{"formula": "tetragonal CuHgAuSnTe4", "sg": "I-4, tetragonal", "xc": "r²SCAN+rVV10", "net magnetic moment μ [μB/atom]": 0.00}
{"formula": "rhombohedral InSnTe", "sg": "R-3m, rhombohedral", "xc": "HSE06+D3", "bulk modulus calculated with the HSE06 hybrid functional [GPa]": 33, "elastic shear modulus μ at the HSE06 level [GPa]": 18, "E (HSE06) [GPa]": 45}
{"formula": "breithauptite (NiSb)", "xc": "r²SCAN+rVV10", "net magnetic moment μ [μB/atom]": 0.00}
{"formula": "SnGe11N16", "sg": "Pm", "case": "start: r²SCAN", "xc": "GW (G0W0@r²SCAN)", "computed electronic band gap [eV]": 3.78}
{"formula": "tetragonal MgHg2CdS4", "sg": "I-42m, tetragonal", "xc": "r²SCAN+rVV10", "density [g/cm^3]": 5.62, "formation energy ΔE_cp relative to the most competing phases [meV atom⁻¹]": 42, "atomization energy per atom [eV atom⁻¹]": 2.82}
{"formula": "hexagonal Ca3Au2Pb3(11-21) surface", "sg": "P-62m, hexagonal", "xc": "r²SCAN", "r²SCAN adsorption energy E_ads of molecularly adsorbed CH4 [eV]": -0.17}
{"formula": "tetragonal CaMoO4", "sg": "I41/amd, tetragonal", "xc": "HSE", "computed minimum direct band gap [eV]": 5.27, "computed band gap with SOC [eV]": 5.27, "experiment": "CaMoO4 (I41/a): band gap = 4.76 eV (single crystal, optical absorption edge), band gap = 3.87 eV (powder, optical band gap)"}
{"formula": "La2Ir2Ga", "sg": "C2/c", "case": "(11-1) surface", "xc": "the study of adsorption in HSE06+D4 (starting from r²SCAN's structures)", "hydrogen adsorption energy E_ads at the HSE06-D4 level [eV]": -0.90, "sulfur adsorption energy E_ads at the HSE06-D4 level [eV]": -3.24, "ΔE_H* − ΔE_S* at the HSE06-D4 level [eV]": 2.34}
{"formula": "orthorhombic GdTiO3", "case": "element: Ti", "xc": "PBEsol+U+V", "mean Hubbard parameter U from linear-response calculations [eV]": 5.69, "average intersite interaction V with the ligands from linear-response theory [eV]": 0.96, "PBEsol+U+V d-orbital weight at the VBM [%]": 63}
{"formula": "monoclinic VReOF5·4H2O", "sg": "P21, monoclinic", "xc": "r²SCAN+U+rVV10", "net magnetic moment μ [μB/atom]": 0.00}
{"formula": "Bi2O2Se", "sg": "I4/mmm", "xc": "r²SCAN", "splitting between the lowest and next conduction bands at the conduction band minimum [eV]": 3.85, "minimum splitting between the top two valence bands near the VBM [eV]": 0.22, "hole effective mass in the lightest direction [m₀]": 0.46, "m_h* along the heaviest direction [m₀]": 26.4, "absolute VBM offset between spin channels [eV]": 0.00, "vertical energy spacing from the valence band edge to the next band below [eV]": 0.27, "experiment": "hole mass = 0.3 m_e (single crystal, transverse, ARPES)"}
{"formula": "triclinic Li3AuNb8O22(001) surface", "sg": "P1, triclinic", "xc": "r²SCAN", "surface energy [J/m^2]": 0.85}